C5H6O2S3Se (P21/c): theory against experiment

### Volume
| source | value | notes |
|---|---|---|
| r2SCAN+rVV10 | 11.97 Å³/atom | calculated |
| expt. | 12.50 Å³/atom | diffraction |